formula; space group; functional; result; lab value
rhombohedral CrFeO6Sc2; No. 146; PET-OMat-S (machine-learned potential); "shear modulus (Hill average) 76.32 GPa; Young's modulus (Hill average) 199.8 GPa; elastic constant C11 299.1 GPa; elastic constant C12 148.8 GPa; elastic constant C13 120.0 GPa; elastic constant C33 219.7 GPa"; -
Pb2ScNbO6; Amm2; SevenNet-l3i5+D3(BJ) (machine-learned potential); "shear modulus (Hill average) 43.86 GPa; Young's modulus (Hill average) 115.5 GPa; Poisson's ratio (Hill average) 0.317; longitudinal speed of sound in a polycrystal 4.620 km/s; transverse speed of sound in a polycrystal 2.392 km/s; elastic Debye temperature 330.4 K"; -
monoclinic As4BGaY2; No. 6; PET-MAD-S 1.6 (machine-learned potential); "shear modulus (Hill average) 40.77 GPa; Young's modulus (Hill average) 103.1 GPa; Poisson's ratio (Hill average) 0.264; longitudinal speed of sound in a polycrystal 4.962 km/s; transverse speed of sound in a polycrystal 2.809 km/s; elastic Debye temperature 329.8 K"; -
rutile MgF2; P42/mnm; MACE-MPA-0 (machine-learned potential); "shear modulus (Hill average) 51.82 GPa; Young's modulus (Hill average) 129.6 GPa; elastic constant C11 120.6 GPa; elastic constant C12 72.43 GPa; elastic constant C13 53.42 GPa; elastic constant C33 186.0 GPa"; shear modulus = 55.06 GPa (rutile, polycrystal, 298 K, ultrasonic pulse), Young's modulus = 139 GPa, C11 = 137 GPa (tetragonal, single crystal, 298 K), C12 = 89.5 GPa (sellaite, single crystal), C13 = 63.5 GPa (298 K, ultrasonic pulse superposition), C33 = 199 GPa (tetragonal, single crystal, 298 K)
monoclinic Ba2O6RuZr; No. 12; MACE-MPA-0 (machine-learned potential); "shear modulus (Hill average) 59.33 GPa; Young's modulus (Hill average) 154.4 GPa; Poisson's ratio (Hill average) 0.301; longitudinal speed of sound in a polycrystal 5.720 km/s; transverse speed of sound in a polycrystal 3.052 km/s; elastic Debye temperature 414.6 K"; -
wurtzite indium arsenide; -; PET-OMAD-S (machine-learned potential); "shear modulus (Hill average) 24.31 GPa; Young's modulus (Hill average) 63.15 GPa; elastic constant C11 86.50 GPa; elastic constant C12 39.99 GPa; elastic constant C13 29.89 GPa; elastic constant C33 98.68 GPa"; InAs (F-43m): shear modulus = 28 GPa, Young's modulus = 76 GPa (polycrystal)
rhombohedral C3Hf2NTi2; No. 166; PET-OMat-S (machine-learned potential); "shear modulus (Hill average) 170.2 GPa; Young's modulus (Hill average) 411.6 GPa; elastic constant C11 462.8 GPa; elastic constant C12 123.9 GPa; elastic constant C13 124.2 GPa; elastic constant C33 450.2 GPa"; -
Ti3WSi4; Pm; PET-OMAD-S (machine-learned potential); "shear modulus (Hill average) 102.9 GPa; Young's modulus (Hill average) 255.6 GPa; Poisson's ratio (Hill average) 0.242; longitudinal speed of sound in a polycrystal 6.865 km/s; transverse speed of sound in a polycrystal 4.007 km/s; elastic Debye temperature 545.9 K"; -
monoclinic ordered Sn0.5GeSi1.5N4; No. 12; PET-OMat-S (machine-learned potential); "shear modulus (Hill average) 184.7 GPa; Young's modulus (Hill average) 437.2 GPa"; -
rhombohedral Al3AsS3; No. 160; MACE-MPA-0 (machine-learned potential); "shear modulus (Hill average) 14.11 GPa; Young's modulus (Hill average) 37.35 GPa; elastic constant C11 61.03 GPa; elastic constant C12 33.47 GPa; elastic constant C13 21.93 GPa; elastic constant C33 46.89 GPa"; -
rhombohedral AsK4SbZn; No. 160; PET-OMAD-S (machine-learned potential); "shear modulus (Hill average) 4.65 GPa; Young's modulus (Hill average) 12.54 GPa; elastic constant C11 23.57 GPa; elastic constant C12 8.95 GPa; elastic constant C13 6.73 GPa; elastic constant C33 33.47 GPa"; -
BiIr2NbS8; Pmn21; PET-MAD-S 1.6+D3(BJ) (machine-learned potential); "shear modulus (Hill average) 20.60 GPa; Young's modulus (Hill average) 52.31 GPa; Poisson's ratio (Hill average) 0.270"; -